- NaTiCl5 (space group P1): r2SCAN+U total magnetic moment per atom 0.0 μ_B/atom
- α-sodium vanadyl phosphate: r²SCAN maximum on-site magnetic moment 0.72 μ_B, magnetization 0.00 T, energy by which FM order is favored over the best competing order -2 meV per magnetic atom
- Sr3TcN3 (space group P6_3/m), double counting: fixed, kelvin: 600: PBEsol+DMFT at 600 K with a fixed double counting, paramagnetic DMFT-calculated electronic gap of the paramagnet 0.0 eV, maximum persistent local moment μ_loc (one Cartesian component, paramagnetic DMFT) 0.9 μ_B, largest instantaneous local magnetic moment along one axis from DMFT 1.84 μ_B
- Cu4TiS4 (space group I-42m): HSEsol mean atomic volume 17 A^3/atom
- MnFeNbO6 (space group R3): r2SCANh maximum on-site magnetic moment 3.96 μ_B, magnetization 0.23 T, energy by which FM order is favored over the best competing order -88 meV per magnetic atom
- MnTi2O5 (space group Cmcm): PBE E_form -2.6 eV/atom
- BaLaFeO4 (space group I4mm): r2SCAN+U maximum on-site magnetic moment 3.88 μ_B, magnetization 0.00 T, energy by which FM order is favored over the best competing order -209 meV per magnetic atom
- Li4Sn3O8 (space group C2/m): r²SCAN total magnetic moment per atom 0.0 μ_B/atom
- CeU2O7 (space group Cm): r2SCAN+U (remark: the magnetic order is undecided) maximum on-site magnetic moment 0.89 μ_B, magnetization 0.19 T, energy by which FM order is favored over the best competing order 0.0 meV per magnetic atom
- CuBS2 (space group Pna2_1): r²SCAN calculated VBM–CBM gap 2.4 eV; vs experimental value: CuBS2 (I-42d): optical gap 3.61 eV (at an unstated temperature, by diffuse reflectance, on a powder)
- CsCuF4 (space group I4/mcm), spin-restricted: r²SCAN E_form -2.1 eV/atom
- CsMg2Zn2P3 (space group P-4m2): r²SCAN crystal density 3.64 g/cm^3, decomposition energy ΔEd (compound minus competing phases) 6 meV/atom, cohesive energy Ec 2.79 eV/atom
- Ba4CaTl2Sb (space group I4/mcm): PBEsol mean atomic volume 38 A^3/atom
- Na2MnCl4 (space group Pbam): r2SCAN+U crystal density 2.55 g/cm^3, decomposition energy ΔEd (compound minus competing phases) 6 meV/atom; vs experimental value: density 2.54 g/cm³ (Sr2PbO4 type, single crystal, X-ray density)
- Tl2HgSnSe4 (space group I-42m): r2SCAN+rVV10 E_form -0.4 eV/atom
- Na3TaTe4 (space group P-421c): PBE calculated VBM–CBM gap 0.9 eV